Simulation summary

Compound, Symmetry, Case, lab value, Method, Remark, Result
LuYO3, "P3m1, no. 156", -, -, AM05, -, hole effective mass m_h* harmonically averaged over directions 0.828 m0
B1 chromium nitride, -, -, -, LDA, not the ground state; doubtful, net magnetic moment μ 0.62 μB per atom
ordered In0.5Ga0.5Se, "P63mc, no. 186", "(0001) biaxial strain, ε = -1%", -, PBE+D3(BJ), -, lattice parameter along the a axis 3.851 Å; unit-cell parameter c 16.48 Å; theoretical density 5.376 g/cc; mean distance to the closest neighbouring atom 2.561 Å; shortest Ga–neighbor distance in the first coordination shell 2.505 Å; d_max from Ga to its first coordination shell 2.614 Å
Al3SbP2, "Cc, no. 9", -, -, MACE-MPA-0+D3(BJ) (machine-learned potential), -, ΔH_f -0.38 eV/atom
fluorite-type PtSn2, Fm-3m, -, volume 22.19 Å³/atom (diffraction), PBEsol, -, volume 22.4 Å³ per atom
Ba2SrTi3O9, "Cmmm, no. 65", at 12 GPa, -, r2SCAN, -, lattice parameter along the a axis 5.511 Å; unit-cell parameter b 16.52 Å; unit-cell parameter c 3.893 Å; theoretical density 6.091 g/cc; mean distance to the closest neighbouring atom 2.102 Å; shortest Ti–neighbor distance in the first coordination shell 1.935 Å
ordered CdS0.6Se0.4, "R3m, no. 160", "(0001) biaxial strain, ε = +2%", -, Stillinger-Weber (force field), without LO-TO splitting, highest phonon wavenumber at q = 0 (without LO–TO splitting) 361 1/cm
D023 zirconium trialuminide, "I4/mmm, no. 139", -, "a = 4.01, c = 17.3 Å (D0_23), density 4.1 g/cm³ (tetragonal)", r2SCAN, -, lattice parameter along the a axis 3.997 Å; unit-cell parameter c 17.22 Å; theoretical density 4.155 g/cc; mean distance to the closest neighbouring atom 2.828 Å; shortest Al–neighbor distance in the first coordination shell 2.827 Å; d_max from Al to its first coordination shell 3.017 Å
Ti2Nb2Co5Ni, "P4/mmm, no. 123", +0.75% uniaxial deformation along [110], -, SevenNet-0 (machine-learned potential), -, volume 13.3 Å³ per atom
BaSrZr2O6, "P4/mmm, no. 123", -, -, PBEsol, -, ΔH_f -3.35 eV/atom
Ga5P2As3, R3m, "-4.5% biaxial strain in the (0001) plane, other dimensions held", -, PET-OMAD-S (machine-learned potential), -, strain energy per atom 53.88 meV/atom; ⟨σ_∥⟩ (tension positive) -9.819 GPa
barium stannate (BaSnO3), "Pm-3m, no. 221", at 8 GPa, -, rigid-ion Morse (force field), -, lowest ω_opt(Γ) (< 0 if imaginary) 151.2 1/cm
Sr2RuZrO6, "P4/mmm, no. 123", at 8 GPa, -, vdW-DF-cx, -, net magnetic moment μ 0.02 μB per atom
ScInGa2O6, "P-3m1, no. 164", "(0001) biaxial strain, ε = -1%", -, PBEsol, -, strain energy per atom 2.490 meV/atom; ⟨σ_∥⟩ (tension positive) -3.272 GPa
FeCoNi2Si8, "P4mm, no. 99", -, -, PET-OMat-S (machine-learned potential), -, lowest ω_opt(Γ) (< 0 if imaginary) 99.66 1/cm
BaPbZr2O6, "Pmm2, no. 25", "(100) biaxial strain, ε = +1.5%", -, HSE06, -, calculated direct band gap 4.972 eV